Simulation summary

Within PBEsol, W3Ag (Cmmm) is found to have a density of states within about 0.2 eV of the Fermi level of 0.618 states/eV per atom, a mean Fermi velocity of 5.362 10⁵ m/s, a Drude plasma energy (mean over directions) of 6.178 eV and a resistivity times mean free path, ρλ (mean over directions) of 8.466 10⁻¹⁶ Ω m².
Cu2AlInTe4 (I-4) was studied in LDA, where its hole mass (harmonic mean over directions) equals 0.139 m_e and its energy of mixing from CuInTe2 and CuAlTe2 in the I-42d structure equals 2.767 meV/atom.
Within PBEsol, LaYO3 (R-3c) is found to have a volume of 15.1 Å³ per atom.
Zn3CdSe4 (Cm) was studied in Stillinger-Weber (force field), where its volume equals 23.9 Å³ per atom.
GaAlN2 (P4/mmm) (+1.2% (001) biaxial strain) was studied in PBEsol, where its lattice constant a equals 2.961 Å, its lattice constant c equals 4.101 Å, its density equals 5.759 g/cm³, its mean distance to the nearest neighbour equals 2.050 Å, its shortest distance from Ga to its first shell of neighbours equals 2.050 Å and its longest distance from Ga to its first shell of neighbours equals 2.094 Å.
Within PET-OMAD-S (machine-learned potential), half-Heusler lithium zinc nitride is found to have a volume of 9.5 Å³ per atom. In experiments on LiZnN (F-43m), the volume is 9.67 Å³/atom (diffraction).
Within PBE, Al3PN2 (I-4m2) is found to have an energy of formation of -0.91 eV per atom.
Within PBEsol+SOC, GeSi3 (P3m1) (-1.5% [0001] uniaxial strain) is found to have a theoretical smallest direct gap of 0.465 eV.